crystal; symmetry; case; method; remark; result; experiment
BiSbSe2Te; R3m; As substituting for Te, 25% As; rVV10; -; "calculated largest gap near E_F 0.240 eV; calculated gap between the highest occupied and lowest unoccupied levels 0.000 eV"; undoped BiSbSe2Te (alloy, R-3m): band gap = 0.26 eV (5 K, onset of infrared transmittance)
layered hexagonal AlN; -; (0001) surface plane, 14.6 Å film; LDA; -; conduction band minimum below the vacuum level 2.29 eV; AlN (wurtzite, P63mc): electron affinity = 1.9 eV (298 K)
In3GaSe3S; Pm; sheet, 3 layers; PBE+D3(BJ); doubtful; ionisation energy 5.22 eV; -
C1 Hf1 N2 Zr2; P3m1; -; PBE; -; electronic DOS in a window of about ±0.4 eV centered on the Fermi energy 0.299 states/eV per atom; -
ordered AlSe0.5S0.5; R3m; two-dimensional crystal, 2 layers; PBEsol+D3; -; cleavage energy 0.29 J/m²; -
FePd; R-3m; Co substituting for Fe, 1 in 16; PET-OMat-S (machine-learned potential); -; substitutional energy 0.11 eV; -
hcp Cu; P6_3/mmc; (0001) surface plane, 19.1 Å film; rSCAN; doubtful: it includes the strain energy of another functional's geometry; surface energy γ 1.46 J/m²; Cu (Fm-3m): mean surface energy = 1.65 J/m²
MgGeN2; P3m1; Si substituting for Ge, 1 in 9; PBE; -; calculated gap between the highest occupied and lowest unoccupied levels 0.139 eV; -